Calculated properties

Within r²SCAN+U, Sr2NiWO6 (space group I4/m) is found to have a maximum local moment m_max of 1.71 μ_B, a saturation magnetisation μ_0M_s of 0.00 T and an energy by which FM order is favored over the best competing order of -13 meV per magnetic atom. As measured, Sr2NiWO6 (I4/m) has an ordered moment of 1.9 μB (for Ni, give or take 0.2, at 1.5 K, by neutron diffraction, on a powder). Within r²SCAN, RbMoS2 (space group R-3m) is found to have a maximum local moment m_max of 1.93 μ_B and a saturation magnetisation μ_0M_s of 0.00 T. Within r²SCAN+rVV10, InCr2VS6 (space group R-3) is found to have a maximum local moment m_max of 2.79 μ_B, a saturation magnetisation μ_0M_s of 0.50 T and an energy by which FM order is favored over the best competing order of 3 meV per magnetic atom. Within r²SCAN, Tl2Ba2Ca2Cu3O10 (space group I4/mmm) is found to have a maximum local moment m_max of 0.45 μ_B, a saturation magnetisation μ_0M_s of 0.00 T, an absolute value of the spin polarization at EF of 0.0 % and an energy by which FM order is favored over the best competing order of -27 meV per magnetic atom. Within r²SCAN, double perovskite strontium chromium rhenium oxide (space group I4/m) is found to have a maximum local moment m_max of 2.20 μ_B, a saturation magnetisation μ_0M_s of 0.10 T and an absolute value of the spin polarization at EF of 100 %. In experiments on Sr2CrReO6 (I4/m), the saturation moment per atom is 0.086 μB (double perovskite, 4.2 K, at 5 T, 76.7% B-site order). RbCr2F6 (space group C2/m) was studied in r²SCAN+U (remark: the magnetic order is undecided), where its maximum local moment m_max equals 3.10 μ_B, its saturation magnetisation μ_0M_s equals 0.33 T and its energy by which FM order is favored over the best competing order equals -4 meV per magnetic atom. MnO(SO4) (space group C2/c) was studied in r²SCAN+rVV10, where its maximum local moment m_max equals 2.14 μ_B, its saturation magnetisation μ_0M_s equals 0.00 T and its energy by which FM order is favored over the best competing order equals -107 meV per magnetic atom. Ba6Co5NbO17 (space group P1) was studied in r²SCAN+U (remark: the magnetic order is undecided), where its maximum local moment m_max equals 2.90 μ_B, its saturation magnetisation μ_0M_s equals 0.23 T and its energy by which FM order is favored over the best competing order equals 0.0 meV per magnetic atom. Ta2Mn2Fe (space group I4/mmm) was studied in r²SCAN, where its maximum local moment m_max equals 3.49 μ_B, its saturation magnetisation μ_0M_s equals 0.00 T, its absolute value of the spin polarization at EF equals 0.0 % and its energy by which FM order is favored over the best competing order equals -107.8 meV per magnetic atom. Cs2CeHgI6 (space group Fm-3m) was studied in r²SCAN+U, where its maximum local moment m_max equals 1.13 μ_B, its saturation magnetisation μ_0M_s equals 0.05 T, its absolute value of the spin polarization at EF equals 14 % and its energy by which FM order is favored over the best competing order equals 15 meV per magnetic atom. MgMnSnSe4 (space group Imma) was studied in r²SCAN, where its maximum local moment m_max equals 4.24 μ_B, its saturation magnetisation μ_0M_s equals 0.00 T and its energy by which FM order is favored over the best competing order equals -24 meV per magnetic atom. Within r²SCAN, MgNi3H (space group Pm-3m) is found to have a maximum local moment m_max of 0.32 μ_B, a saturation magnetisation μ_0M_s of 0.19 T, an absolute value of the spin polarization at EF of 80 % and an energy by which FM order is favored over the best competing order of 21 meV per magnetic atom. Within r²SCAN, TiBe2Ga (space group Fm-3m) is found to have a maximum local moment m_max of 0.68 μ_B, a saturation magnetisation μ_0M_s of 0.00 T, an absolute value of the spin polarization at EF of 0.0 % and an energy by which FM order is favored over the best competing order of -31 meV per magnetic atom. nine-layer rhombohedral barium ruthenate was studied in r²SCAN, where its maximum local moment m_max equals 0.98 μ_B and its saturation magnetisation μ_0M_s equals 0.00 T. Measurements on BaRuO3 (3C cubic perovskite, Pm-3m) find a saturation moment per atom of 0.16 μB. Within r²SCAN, Sr2CrO3 (space group Immm) is found to have a maximum local moment m_max of 2.70 μ_B, a saturation magnetisation μ_0M_s of 0.00 T and an energy by which FM order is favored over the best competing order of -265 meV per magnetic atom. Ca4FeO5 (space group R-3m) was studied in r²SCAN+rVV10 (remark: the magnetic order is undecided), where its maximum local moment m_max equals 3.52 μ_B, its saturation magnetisation μ_0M_s equals 0.37 T and its energy by which FM order is favored over the best competing order equals 0.0 meV per magnetic atom.